Computed values

Zr3MoN4 [Cmmm] (at 3 GPa) was studied in GGA-PBE, where its density of states N(E) averaged over approximately E_F ± 0.2 eV equals 0.312 states/eV per atom.
Within GGA-PBE, rhombohedral BiGaPd3S2 [R-3m] ((10-10) biaxial strain, ε = +1.5%) is found to have a density of states N(E) averaged over approximately E_F ± 0.2 eV of 0.428 states/eV per atom, a strain energy per atom of 1.912 meV atom⁻¹ and an average of the two in-plane principal stresses (tension taken as positive) of 1.158 GPa.
A two-dimensional structure of MoTaTe4 was studied in DFT-LDA, where its density of states N(E) averaged over approximately E_F ± 0.2 eV equals 0.739 states/eV per atom.
Within r²SCAN, monoclinic AgW3 [P2/m] (uniaxial strain ∥ [010]: -2%) is found to have a density of states N(E) averaged over approximately E_F ± 0.2 eV of 0.582 states/eV per atom.
Within PW91, YPd2B2C [I4/mmm] is found to have a density of states N(E) averaged over approximately E_F ± 0.2 eV of 0.454 states/eV per atom.
orthorhombic titanium monosilicide (TiSi) [Cmmm] was studied in GGA-PBEsol, where its density of states N(E) averaged over approximately E_F ± 0.2 eV equals 0.537 states/eV per atom, its Voigt–Reuss–Hill shear modulus equals 59.85 GPa and its Young's modulus (Voigt–Reuss–Hill average) equals 157.7 GPa. In experiments on TiSi (Pnma), the Young's modulus is 264 GPa (polycrystal, nanoindentation at 50 mN).
Within GGA-PBEsol, orthorhombic PbAgPt [Imma] is found to have a density of states N(E) averaged over approximately E_F ± 0.2 eV of 0.645 states/eV per atom.
tetragonal Au3Li [I4/mmm] ((001) biaxial strain, ε = +2.25%) was studied in WC, where its density of states N(E) averaged over approximately E_F ± 0.2 eV equals 0.260 states/eV per atom, its ⟨v_F⟩ equals 10.52 10⁵ m/s, its strain energy per atom equals 5.676 meV atom⁻¹ and its average of the two in-plane principal stresses (tension taken as positive) equals 2.401 GPa.
HfTiNbN3 [I4mm] (+1% uniaxial strain along [110]) was studied in r²SCAN+SOC, where its density of states N(E) averaged over approximately E_F ± 0.2 eV equals 0.367 states/eV per atom.
Within GGA-PBE, rhombohedral MnCo [R-3m] (remark: doubtful) is found to have a density of states N(E) averaged over approximately E_F ± 0.2 eV of 1.664 states/eV per atom and a ⟨v_F⟩ of 3.193 10⁵ m/s.
tetragonal ordered RuGe0.5Si0.5 [P4/mmm] ((110) biaxial strain, ε = -1%) was studied in GGA-PBEsol, where its density of states N(E) averaged over approximately E_F ± 0.2 eV equals 0.160 states/eV per atom, its strain energy per atom equals 3.357 meV atom⁻¹ and its average of the two in-plane principal stresses (tension taken as positive) equals -4.177 GPa.
monoclinic ordered Hf0.25Ti0.75Si [Pm] ((001) biaxial strain, ε = +1.5%) was studied in GGA-PBEsol, where its density of states N(E) averaged over approximately E_F ± 0.2 eV equals 0.299 states/eV per atom, its strain energy per atom equals 5.760 meV atom⁻¹ and its average of the two in-plane principal stresses (tension taken as positive) equals 4.200 GPa.